Calculated properties

PBEsol+D3(BJ) gives the (11-20) face of CdInSbS [R3m] (6.6 Å thin film) a computed band gap of 1.21 eV. r²SCAN gives the (110) face of L21 GdCu<sub>2</sub>In (7.0 Å thin film) a computed band gap of 0.00 eV. r²SCAN predicts that the (100) face of Cd<sub>5</sub>S<sub>3</sub>Se<sub>2</sub> [Imm2] (8.4 Å thin film) has a computed band gap of 1.97 eV. r²SCAN predicts that Cd<sub>5</sub>S<sub>3</sub>Te<sub>2</sub> [Imm2] has a computed band gap of 0.69 eV. Measurements on CdS0.6Te0.4 (alloy) find an optical gap of 1.54 eV (film, direct allowed transition, Tauc plot). HSE predicts that the (010) surface of double perovskite Ca2FeOsO6 [P21/c] (5.5 Å film) (remark: doubtful) has a computed band gap of 2.17 eV. As measured, bulk Ca2FeOsO6 (P21/c) has a band gap of 1.2 eV. EV93 gives the (001) surface of YWN3 [Cmcm] (12.0 Å film) a computed band gap of 1.77 eV. r²SCAN predicts that the (110) face of MgAg<sub>2</sub>Zn [Fm-3m] (4.5 Å thin film) has a computed band gap of 0.00 eV. r²SCAN predicts that the (110) face of InGaAsSb [P4mm] (16.1 Å thin film) has a computed band gap of 0.00 eV. r²SCAN gives the (11-20) face of AlB<sub>3</sub>N<sub>4</sub> [R3m] (4.0 Å thin film) a computed band gap of 1.37 eV. HSE12s predicts that a sheet of LiO2Cl [P42/ncm] (2 layers) has a computed band gap of 4.92 eV. HISS gives the (001) face of MnCo<sub>4</sub>Ge<sub>6</sub> [I-42m] (12.8 Å thin film) a computed band gap of 0.00 eV. HSE predicts that the (10-10) surface of PbAl2ZrO6 [P-3m1] (9.0 Å film) has a computed band gap of 3.49 eV. HSE gives the (010) face of BeCd<sub>2</sub>SeTe<sub>2</sub> [Imm2] (4.3 Å thin film) a computed band gap of 2.43 eV. HSE predicts that the (110) surface of AuZn2Ga [P4/mmm] (4.9 Å film) has a computed band gap of 0.00 eV. r²SCAN gives the (110) face of Sr<sub>2</sub>MgAg [P4/mmm] (11.1 Å thin film) a computed band gap of 0.00 eV. HSE predicts that a film with its surfaces parallel to the (110) planes of MgAuSb (approximately 11 Å thick, indexed in the unit cell of the ordered structure) has a computed band gap of 0.00 eV. HISS predicts that the (110) surface of Y3Cu4Zn2 [C2/m] (7.8 Å film) has a computed band gap of 0.00 eV. HISS+SOC predicts that CaTlBr<sub>3</sub> [P2<sub>1</sub>/m] has a computed band gap of 4.58 eV. HSE gives the (11-20) surface of Cs2SiH6 [P-3m1] (5.7 Å film) a computed band gap of 2.50 eV. HSEsol gives Rb<sub>3</sub>MoSe<sub>4</sub> [I-43m] (remark: doubtful: the k-mesh, or the interpolation on it, may be too coarse) a computed band gap of 0.93 eV. HSE gives the (10-10) surface of Cd3SSe2 [P63mc] (3.7 Å film) a computed band gap of 2.64 eV. HSE predicts that BaPtMnGa [Cm] has a computed band gap of 0.00 eV. HSE gives ZrTiPt<sub>2</sub>Si<sub>2</sub> [R3m] a computed band gap of 1.79 eV. r²SCAN+D3(BJ) gives In3GaSe4 [Pm] a computed band gap of 0.82 eV. LDA predicts that the (10-10) surface of ScZr8 [P6/mmm] (22.3 Å film) has a computed band gap of 0.00 eV. HISS gives a film with its surfaces parallel to the (100) planes of Ni<sub>2</sub>Si (thickness: approx. 8 Å) a computed band gap of 0.00 eV. r²SCAN gives the (100) face of Ti<sub>3</sub>Sn<sub>2</sub>N<sub>5</sub> [C2/m] (10.0 Å thin film) a computed band gap of 0.00 eV. LDA predicts that YAgSSe [P2<sub>1</sub>] has a computed band gap of 0.91 eV. LDA gives the (100) face of InGaNSb [Pmn2<sub>1</sub>] (7.6 Å thin film) a computed band gap of 0.78 eV. GGA-PBEsol gives the (11-20) surface of BaAg2 [P6/mmm] (9.6 Å film) a computed band gap of 0.00 eV. LAK gives a two-dimensional crystal of BiSbSe<sub>2</sub>Te [P2<sub>1</sub>/m] (1 layer thick) a computed band gap of 1.26 eV. Experiment gives bulk BiSbSe2Te (tetradymite solid solution, R-3m) a band gap of 0.3 eV (77 K, scanning tunneling spectroscopy). PBEsol+DMFT predicts that CrNi<sub>4</sub> [I4/m] has a computed band gap of 0.00 eV.